Q: What does PBEsol give for silver indium tin antimonide (Ag$_{2}$InSnSb$_{2}$) (space group R3m, #160) (-1.5% uniaxial strain along [0001]) (remark: without LO-TO splitting)?
A: The top optical phonon is 140 cm-1.

Q: What does MACE-MPA-0 (machine-learned potential) give for ReSTe (space group F-43m)?
A: The volume is 21.9 Å³/atom.
Experiment gives it a volume of 21.11 Å³/atom (296 K, diffraction).

Q: What does PBEsol give for K4OBrI (space group I4mm) (remark: without LO-TO splitting)?
A: The top optical phonon is 282 cm-1.

Task: estimate the PET-OMAD-S (machine-learned potential) result for hafnium zirconium titanium nitride (Hf$_{2}$ZrTiN$_{4}$) (space group P3m1, #156) (remark: without LO-TO splitting).
Answer: top optical phonon 657 cm-1

Task: estimate the r²SCAN result for Ga2AlAsSb2 (space group P3m1).
Answer: lowest optical phonon at the zone centre (negative if imaginary) 47.37 cm⁻¹

Q: What does r²SCAN give for ordered Ti$_{3}$In$_{0.5}$Ga$_{0.5}$ (space group P$\bar{6}$m2, #187) (remark: without LO-TO splitting)?
A: The top optical phonon is 279 cm-1.

Q: What does TPSS give for ZrPtRuZn (space group F-43m)?
A: The density of states within about 0.2 eV of the Fermi level is 0.143 states/eV per atom.

Task: estimate the PET-OMAD-S (machine-learned potential) result for hafnium niobium nitride (HfNb$_{3}$N$_{4}$) (space group Pmmm, #47).
Answer: lowest optical phonon at the zone centre (negative if imaginary) -257.2 cm⁻¹

Task: estimate the PET-OMAD-S (machine-learned potential) result for the Mo-Pt-Cu compound MoPtCu (space group P$\bar{6}$m2, #187).
Answer: energy of formation -0.10 eV/atom

Task: estimate the PBEsol result for scandium silver fluoride (Sc$_{2}$AgF$_{8}$) (space group C2/m, #12).
Answer: theoretical band gap 0.00 eV

Task: estimate the EAM (force field) result for the Au-Cu compound Au$_{4}$Cu$_{3}$ (space group I4/mmm, #139) (remark: doubtful: it relaxed to a cell whose proportions differ from the given one's by over 8%).
Answer: bulk modulus 145 GPa

Q: What does PET-OMAD-S (machine-learned potential) give for the Mo-Ir-Rh compound Mo$_{2}$IrRh (space group P4/mmm, #123)?
A: The volume is 14.4 Å³/atom.

Task: estimate the r²SCAN result for Cd$_{2}$MgHg$_{2}$ZnS$_{6}$ (space group Cm, #8) (-3% biaxial strain in the (001) plane).
Answer: volume 23.4 Å³/atom

Q: What does HISS give for the Zr-Fe-Au compound ZrFe$_{4}$Au (space group F$\bar{4}$3m, #216) (-0.5% biaxial strain in the (001) plane)?
A: The net moment is 1.76 μB/atom.

Q: What does HSE06 give for the Mg-Sc-Cu-Ag compound MgScCu$_{3}$Ag (space group R3m, #160)?
A: The density of states within about 0.4 eV of the Fermi level is 0.415 states/eV per atom, the shear modulus (Hill average) is 47.78 GPa, the Young's modulus (Hill average) is 122.3 GPa, the highest zone-centre vibration of the computed cell is 273.4 cm⁻¹, the energy of mixing from MgScCu4 and MgScAg4 in the F-43m structure is 18.64 meV/atom and the Poisson's ratio (Hill average) is 0.279.

Task: estimate the HSE06 result for TaTi2Ru3 (space group P4/mmm).
Answer: elastic constant C33 474.4 GPa, elastic constant C44 108.4 GPa, Poisson's ratio (Hill average) 0.286, longitudinal speed of sound in a polycrystal 6.217 km/s, transverse speed of sound in a polycrystal 3.403 km/s and elastic Debye temperature 461.5 K